Computed values

formula, space group, theory, V/N [Å³ per atom], expt.
tetragonal Y2MgIr3Si4, No. 115, r²SCAN, 17.2, -
Rb3Cu5O4, P21/c, r²SCAN, 20.8, -
monoclinic Ag6ZnAl3, No. 11, r²SCAN, 16.3, -
TiPdAgIn, F-43m, r²SCAN, 17.1, -
trigonal ordered Ta0.5Nb0.5Mn2, No. 164, r²SCAN, 14.5, -
monoclinic Nb2NiTe6, No. 12, r²SCAN+rVV10, 26.9, -
Sc3CuGa2, P4/mmm, r²SCAN, 18.1, -
TlSeO3, P21/c, r²SCAN, 16.5, -
cubic Rb2UNpSe6, No. 225, r²SCAN+rVV10, 31.9, -
trigonal Cs3Na2PuBr9, No. 164, r²SCAN+rVV10, 35.9, -
orthorhombic Y3Au2Al7, No. 65, r²SCAN, 20.2, -
monoclinic Tl4VBr7, No. 12, r²SCAN+U+rVV10, 32.0, -
GdAu, Pm-3m, r²SCAN, 23.7, volume 23.35 Å³/atom (diffraction)
monoclinic C15H20N4, No. 12, r²SCAN+rVV10, 7.4, -
monoclinic Ni6AuZn5, No. 10, r²SCAN, 12.0, -
Cs2NaScBi2, Ibam, r²SCAN+rVV10, 40.4, -
trigonal RbGaThBr6, No. 163, r²SCAN+rVV10, 39.5, -
triclinic C5H9N9O2S, No. 2, r²SCAN+rVV10, 9.6, "volume 10.03 Å³/atom (150 K, diffraction)"
monoclinic Ag3Au8In, No. 10, r²SCAN, 17.7, -
orthorhombic Tl2HgCl2, No. 63, r²SCAN+rVV10, 28.4, -
tetragonal LiCuU2O2Se2, No. 115, r²SCAN, 17.3, -
tetragonal AgZn2In2, No. 127, r²SCAN, 19.8, -
orthorhombic Ca3LaPt2, No. 26, r²SCAN, 26.9, -
triclinic C11H14ClNO3S, No. 2, r²SCAN+rVV10, 9.7, -
Na3Yb2CrO6, C2/m, r²SCAN+U, 12.2, -
Ca5Bi6O8Cl12, Immm, r²SCAN, 21.6, -
rhombohedral Ba3Y3ScSe8, No. 166, r²SCAN+rVV10, 29.6, -
orthorhombic MoCr2B4, No. 71, r²SCAN, 8.7, -
SrNiHf2N4, Cmcm, r²SCAN, 12.7, -
orthorhombic W6Mo2Cr, No. 69, r²SCAN, 15.4, -
tetragonal Sr2Pt4Ge3As, No. 115, r²SCAN, 19.8, -
tetragonal K2NaNbSe4, No. 121, r²SCAN+rVV10, 29.0, -